First-principles data

We ran HSEsol on Na2LiBi [P63/mmc] (on the lattice of Na2LiSb) and found that its calculated electronic band gap is 0.60 eV.
We ran M08-SO on zinc-blende aluminium nitride (+3.6% [001]/[110] shear strain) and found that its calculated electronic band gap is 7.06 eV. Experiment gives unstrained AlN (zincblende, F-43m) a band gap of 5.34 eV.
We ran HISS on 1T-platinum(IV) sulfide (biaxially strained by -3% in the (10-10) plane) and found that its calculated electronic band gap is 1.44 eV. As measured, unstrained PtS2 (P-3m1) has a band gap of 0.95 eV.
We ran HSE06 on Ga2B3P5 [Imm2] and found that its calculated electronic band gap is 0.86 eV.
When Ag3Zn2Al [Cmmm] is calculated with PBEsol+D3(BJ), the calculated electronic band gap is 0.00 eV.
When PSbSiZn [I2_12_12_1, orthorhombic] (lattice parameters set to ZnSiPAs values) is calculated with rev-vdW-DF2, the calculated electronic band gap is 0.37 eV.
When AsNbSbTa [Pmm2, orthorhombic] is calculated with SCAN, the calculated electronic band gap is 0.00 eV.
We ran HSE06 on gallium monosulfide (GaS) [Pnnm, orthorhombic] and found that its calculated electronic band gap is 3.00 eV. Experiment gives GaS (beta polytype, hexagonal, P63/mmc) a band gap of 2.53 eV (300 K, photomodulated reflectance).
We ran r2SCANh+SOC on ordered Cd0.8Zn0.2Te [R3m, rhombohedral] and found that its calculated electronic band gap is 1.39 eV. Experimentally, Cd0.8Zn0.2Te (alloy, F-43m) has an optical gap of 1.57 eV (300 K, transmission cut-on energy, optical transmission).
When Hf2ZrGa3Al6 [Fmmm] is calculated with HISS+SOC, the calculated electronic band gap is 0.00 eV.
When ordered Mg0.25Zn0.75O [P-43m, cubic] (pressure: 2 GPa) is calculated with HSE06, the calculated electronic band gap is 2.95 eV. As measured, Mg0.25Zn0.75O (alloy, wurtzite, P63mc) has a band gap of 3.8 eV (film, 300 K, optical absorption).
When InMnP [P4/nmm, tetragonal] (lattice parameters set to MgMnP values) is calculated with r2SCAN+rVV10, the calculated electronic band gap is 0.00 eV.
We ran HSE06 on Bi2O2Se [I4/mmm] (-3% biaxial strain in the (110) plane) and found that its calculated electronic band gap is 1.06 eV.
We ran HSE06 on B2GeMgN4 [I-42m, tetragonal] (pressure: 4 GPa) and found that its calculated electronic band gap is 4.50 eV.
We ran HSE06 on ordered Rb0.5Na0.5Br [P4/nmm, tetragonal] and found that its calculated electronic band gap is 4.70 eV.
When Cu2HfS4Zn [I-42m, tetragonal] (+1.6% biaxial (001) strain at constant perpendicular cell length) is calculated with HSE12s+SOC, the calculated electronic band gap is 2.49 eV.
We ran HSE06 on tellurium(VI) oxide (TeO3) [R-3c, rhombohedral] and found that its calculated electronic band gap is 2.87 eV. Experiment gives it a band gap of 3.1 eV (reanalysis of a published diffuse reflectance spectrum).
When ordered Si0.5Ge0.125Sn0.375 [P2, monoclinic] (+1.2% [001] uniaxial strain) is calculated with HSE12s (remark: doubtful), the calculated electronic band gap is 0.21 eV.
When Ag5In [P2/m, monoclinic] is calculated with PBEsol, the calculated electronic band gap is 0.00 eV.
We ran PBE0 on Mg4STe3 [Cm] (-2% biaxial strain in the (001) plane) and found that its calculated electronic band gap is 3.43 eV.
We ran evGW0@r2SCAN on Mg2Hg4Se5S [Cm] and found that its calculated electronic band gap is 1.11 eV.
When Br2INbO [C2, monoclinic] is calculated with HSE06+D3(BJ), the calculated electronic band gap is 2.07 eV.
When AuPdSi2Sr [I-4m2, tetragonal] is calculated with HSE06, the calculated electronic band gap is 0.00 eV.
When Br6Cu2Sn [R-3, rhombohedral] (pressure: 4 GPa) is calculated with DD-RSH-CAM, the calculated electronic band gap is 2.67 eV.